DFT results

NbMo3S7Se in P3m1, trigonal, substitutional Sb on the S site (site 6 of 7), 1 in 21 by PBE+D3(BJ) (remark: doubtful) → density of states within about 0.4 eV of the Fermi level 0.186 states/eV per atom
scheelite-type CaSeO4(0 0 1) surface, 5.8 Å film by HSE06@PBE → computed band gap 5.7 eV
TaMo4, film with its surfaces parallel to the (0001) planes, about 14 Å thick ({111} on the underlying cubic axes), with Re for the outermost Mo by DFT-LDA → work function 4.8 eV
ordered In0.2Al0.8Sb(1 0 0) surface in Imm2, orthorhombic, 8.9 Å film by vdW-DF-cx → computed smallest direct gap 0.888 eV
LaY2ScO6 in R3 by SevenNet-l3i5+D3(BJ) (machine-learned potential) → elastic constant C44 56.78 GPa, highest zone-centre vibration of the computed cell 609.0 cm⁻¹, energy of mixing from Y3ScO6 and La3ScO6 in the R3 structure -8.383 meV/atom, Poisson's ratio (Hill average) 0.306, longitudinal speed of sound in a polycrystal 6.284 km/s, transverse speed of sound in a polycrystal 3.321 km/s
β-Sn3N4(0001) surface, 3.4 Å film by GGA-PBEsol → electron affinity 4.9 eV
Li2SiO3 in Cmc2_1, orthorhombic by r²SCAN → lattice constant a 9.353 Å, lattice constant b 5.365 Å, lattice constant c 4.664 Å [lab value: a = 9.394, b = 5.404, c = 4.649 Å (298 K, diffraction, on the paper's own axes)]
HfZr3O8 in I-42m by SCAN → computed widest gap near the Fermi level 4.650 eV, computed gap between filled and empty levels 4.650 eV
Mn3Ge in Pm-3m, cubic by AM05 → density of states within about 0.2 eV of the Fermi level 1.139 states/eV per atom, spin polarisation near the Fermi level 61.18 %, largest spin moment on one atom 1.657 μB [lab value: ordered moment = 0.87 μB (powder, for Mn, saturation magnetisation per Mn)]
ordered Rb1.5K1.5AuO in P-4m2, tetragonal, neutral vacant K site (site 1 of 2), 30-atom cell, from the pure elements by GGA-PBE → defect formation energy 1.4 eV
MgAg(1 1 0) surface in Pm-3m, cubic, 9.1 Å film by DFT-LDA → surface energy 1.1 J/m²
GeTiO4 in F-43m, cubic, neutral vacant Ge site, 24-atom cell by GGA-PBEsol → computed widest gap near the Fermi level 3.744 eV, computed gap between filled and empty levels 0.000 eV